First-principles data

According to BEEF-vdW, GaLa2Ni2 (C2/c) has a density of states within about 0.2 eV of the Fermi level of 0.726 states/eV per atom.
At the HSE06+D3(BJ) level, substitutional selenium on the sulfur site in sulfur trioxide (P21/c) (site fraction 1/8) (remark: doubtful: it includes the strain energy of another functional's geometry) shows a substitution energy of 3.54 eV.
According to PBEsol, Cu4MnHgGe2Te8 (Amm2) has a net moment of 0.29 μB per atom.
According to HSE06+D3(BJ), a two-dimensional crystal of germanium phosphide (R3m) (N = 2 layers) has a calculated band gap of 1.33 eV. In experiments on bulk GeP (C2/m), the band gap is 0.9 eV.